Computed values

rigid-ion Morse (force field) predicts that Ba2ZrTiO6 [P4/mmm] (-1.2% [110] uniaxial strain) has a volume of 13.8 Å^3/atom. GGA-PBEsol predicts that Al4AsP3 [P-43m] ((111) biaxial strain, ε = +1.5%) has a volume of 21.6 Å^3/atom. PET-MAD-S 1.6 (machine-learned potential) gives TaSbO5 [I4mm] (at p = 8 GPa) a volume of 17.2 Å^3/atom. MACE-MPA-0 (machine-learned potential) predicts that HfTiO4 [Pc] (+2.4% uniaxial strain along [010]) has a volume of 11.2 Å^3/atom. PET-OMAD-S (machine-learned potential) gives NbC [P63/mmc] a volume of 11.4 Å^3/atom. Measurements on NbC (Fm-3m) find a volume of 11.16 Å³/atom (diffraction). PET-OMat-S (machine-learned potential) predicts that TiMoSi2 [Pmm2] has a volume of 14.6 Å^3/atom. GGA-PBEsol gives Zn3S2Se [Cm] (-1.6% [100] uniaxial strain) a volume of 20.1 Å^3/atom. PET-OMat-S (machine-learned potential) predicts that HgMg3S2Se2 [Cmm2] has a volume of 25.9 Å^3/atom. PET-MAD-S 1.6 (machine-learned potential) gives B20 nickel monosilicide a volume of 11.2 Å^3/atom. In the lab, NiSi (Pnma) shows a volume of 12.15 Å³/atom (diffraction). PET-MAD-S 1.6 (machine-learned potential) predicts that BST 50/50 [P4/mmm] (at p = 12 GPa) has a volume of 11.6 Å^3/atom. optB88-vdW gives KLaTiNbO6 [F-43m] (at p = 2.5 GPa) a volume of 12.5 Å^3/atom. GFN1-xTB (tight binding) predicts that 2H-niobium(IV) selenide (remark: doubtful: it relaxed to a cell whose proportions differ from the given one's by over 8%) has a volume of 17.5 Å^3/atom. Measurements on it find a volume of 21.44 Å³/atom (diffraction). DFT-LDA gives InAlSb2 [R-3m] a volume of 25.1 Å^3/atom. PBE+D3(BJ) predicts that Ba8Bi4OH2 [I4/mmm] has a volume of 35.7 Å^3/atom. GFN1-xTB (tight binding) predicts that Ga4As3Sb [Pmm2] has a volume of 25.2 Å^3/atom. r²SCAN gives Bi4AsO4I [C2/m] a volume of 20.4 Å^3/atom. PET-MAD-S 1.6 (machine-learned potential) gives metallic rhodium (at p = 5 GPa) a volume of 13.5 Å^3/atom. In experiments on Rh (Fm-3m) at ambient pressure, the volume is 13.75 Å³/atom (diffraction). GGA-PBE predicts that Pb2SSe [R-3m] (+1.5% [0001] uniaxial strain) has a volume of 28.6 Å^3/atom. DFT-LDA predicts that GeSi4C5 [I-4m2] has a volume of 10.5 Å^3/atom. optB88-vdW predicts that beryllium silicon nitride [P-6m2] has a volume of 9.8 Å^3/atom. In the lab, BeSiN2 (Pna21) shows a volume of 8.36 Å³/atom (diffraction). r²SCAN gives K2ClBr [R-3m] ((0001) biaxial strain, ε = +0.5%) a volume of 33.7 Å^3/atom. GGA-PBE gives Si2GeSn [Pmma] (+0.8% [100] uniaxial strain) a volume of 24.9 Å^3/atom. DFT-LDA predicts that selenium disulphide [C2] (33% unlike-species pairs, C2 ordering) has a volume of 21.5 Å^3/atom. DFT-LDA gives molybdenum monocarbide [F-43m] a volume of 12.4 Å^3/atom.